Calculated properties

Formula, Space group, Case, Functional, Remark, Result, lab value
B1 Ba1 F2 In1 O3, P6̄2c, -, HSEsol, -, computed widest gap near the Fermi level 5.440 eV; computed gap between filled and empty levels 5.440 eV, -
Rb2KAlF6, Fm-3m, "Na substituting for K, 1 in 4", GGA-PBEsol, -, computed widest gap near the Fermi level 6.644 eV; computed gap between filled and empty levels 6.644 eV, -
Al3GaO6, Cm, "Zn substituting for Ga, 1 in 4", PBEsol0, -, computed widest gap near the Fermi level 4.881 eV; computed gap between filled and empty levels 0.913 eV; net spin moment of the cell 1 μB; largest spin moment on one atom 0.199 μB, "Al3GaO6 (alloy, R-3c): band gap = 7.88 eV (film, XPS energy-loss onset)"
NaLiNb2O6, R3, -, HSE06@PBE, -, computed widest gap near the Fermi level 5.080 eV; computed gap between filled and empty levels 5.080 eV, -
Ag2 Ba1 O2, I4₁/amd, "neutral V_{Ba}, 30-atom host supercell", PBEsol0, -, computed widest gap near the Fermi level 2.691 eV; computed gap between filled and empty levels 0.868 eV, -
K6 O7 Si2, P2₁/c, "neutral Hᵢ, 30-atom host supercell", HSE06, -, computed widest gap near the Fermi level 4.091 eV; computed gap between filled and empty levels 0.000 eV, -
Cd2 I1 P1, P3m1, "neutral Pᵢ, 36-atom host supercell", GGA-PBEsol, -, computed widest gap near the Fermi level 0.291 eV; computed gap between filled and empty levels 0.000 eV, -
In1 N2 Sc1, R3̄m, "neutral In_{Sc}, 28-atom host supercell", GGA-PBE, -, computed widest gap near the Fermi level 1.648 eV; computed gap between filled and empty levels 1.648 eV, -
Hf2 O8 Ti1 Zr1, P4̄m2, "P_{O} (next to 2 Hf and 1 Ti), substituted fraction x = 1/16", LDA, -, computed widest gap near the Fermi level 0.215 eV; computed gap between filled and empty levels 0.000 eV, -
Ge3 Si5, Cm, -, RPBE, -, computed widest gap near the Fermi level 0.537 eV; computed gap between filled and empty levels 0.537 eV, -
Ce1 O1 S1, P3m1, "neutral V_{S} (site 3 of 3), 36-atom host supercell", GGA-PBEsol, -, computed widest gap near the Fermi level 0.374 eV; computed gap between filled and empty levels 0.000 eV, -
AlGa3P4, P-43m, "Si substituting for Al, 1 in 4", GGA-PBEsol, -, computed widest gap near the Fermi level 1.443 eV; computed gap between filled and empty levels 0.000 eV, -
Al1 In3 O6, R3, -, HSE06@PBE, -, computed widest gap near the Fermi level 3.103 eV; computed gap between filled and empty levels 3.103 eV, -
In2ScAlO6, P-6m2, "neutral Sc vacancy, 40-atom cell", GGA-PBE, -, computed widest gap near the Fermi level 1.665 eV; computed gap between filled and empty levels 0.000 eV, -
Mo4 S4 Se1 Te3, Cm, "Nb_{Mo} (next to 4 S and 2 Se), substituted fraction x = 1/8", optB88-vdW, doubtful, computed widest gap near the Fermi level 0.447 eV, -
Ca1 Cl1 H1 O1, P6₃mc, "P_{O}, 25% P substitution", HSE06+D3(BJ), doubtful, computed widest gap near the Fermi level 1.393 eV; net spin moment of the cell 0.375 μB; largest spin moment on one atom 0.181 μB, -
Ge1 O4 Si1, P2/c, "neutral V_{Ge}, 24-atom host supercell", HSE06, -, computed widest gap near the Fermi level 2.409 eV; computed gap between filled and empty levels 0.483 eV; net spin moment of the cell 4 μB; largest spin moment on one atom 0.642 μB, -
S4 Sn1 Ti1, P3̄m1, biaxially strained by -1.2% in the (0001) plane, r2SCANh, -, computed widest gap near the Fermi level 1.042 eV; computed gap between filled and empty levels 1.042 eV, -
S3 Se1 W2, P3m1, "In_{W} (next to 6 S), substituted fraction x = 1/8", PBE+D3(BJ), -, computed widest gap near the Fermi level 0.428 eV; computed gap between filled and empty levels 0.000 eV, -
Ge1 O8 Sn3, Immm, "neutral V_{Sn} (site 1 of 2), 24-atom host supercell", GGA-PBEsol, -, computed widest gap near the Fermi level 1.002 eV; computed gap between filled and empty levels 0.000 eV, -
O1 Rb1 Tl1, P4/nmm, -, PBE+D4, -, computed widest gap near the Fermi level 0.669 eV; computed gap between filled and empty levels 0.669 eV, -
Bi2 Se1 Te2, -, two-dimensional structure, HSEsol, -, computed widest gap near the Fermi level 1.336 eV; computed gap between filled and empty levels 1.336 eV, -
Nb1 O8 Rb3, I4̄2m, "neutral V_{O} (5-fold site), 24-atom host supercell", HSE06@PBE, -, computed widest gap near the Fermi level 5.008 eV; computed gap between filled and empty levels 5.008 eV, -
Al1 O3 Sc1, R3m, "Ti_{Sc}, substituted fraction x = 1/7", GGA-PBEsol, -, computed widest gap near the Fermi level 3.151 eV; computed gap between filled and empty levels 0.312 eV, -
CsAs4F13, I-4, -, HSE06@PBE, -, computed widest gap near the Fermi level 6.906 eV; computed gap between filled and empty levels 6.906 eV, -
Ge1 N8 Si5, I4̄, -, MS2, -, computed widest gap near the Fermi level 3.942 eV; computed gap between filled and empty levels 3.942 eV, -
Cd2ZnSeTe2, Imm2, "Mg substituting for Zn, 1 in 5", r2SCAN0, -, computed widest gap near the Fermi level 2.701 eV; computed gap between filled and empty levels 2.701 eV, -
MgZn2O3, P3m1, -, B3LYP, -, computed widest gap near the Fermi level 3.303 eV; computed gap between filled and empty levels 3.303 eV, "MgZn2O3 (alloy, P63mc): band gap = 3.99 eV (film, optical transmission)"
Mo2 S3 Se1, P2₁/m, -, r2SCAN+D3(BJ), -, computed widest gap near the Fermi level 0.916 eV; computed gap between filled and empty levels 0.916 eV, "Mo2 S3 Se1 (alloy, P63/mmc): optical gap = 1.79 eV (1 layer, photoluminescence)"
CaS, I4/mmm, "neutral H interstitial, under -1.5% of biaxial strain in the (001) plane, 32-atom cell", HSE06@PBE, doubtful, computed widest gap near the Fermi level 1.423 eV, undoped CaS (Fm-3m): band gap = 4.41 eV
Se3 Te1 W2, P3m1, "Mo_{W} (next to 3 Se and 3 Te), substituted fraction x = 1/8", HSE06@PBE, -, computed widest gap near the Fermi level 1.283 eV; computed gap between filled and empty levels 1.283 eV, -
K1 La1 O2, R3̄m, "neutral V_{K}, 28-atom host supercell", GGA-PBEsol, -, computed widest gap near the Fermi level 4.014 eV; computed gap between filled and empty levels 0.000 eV, -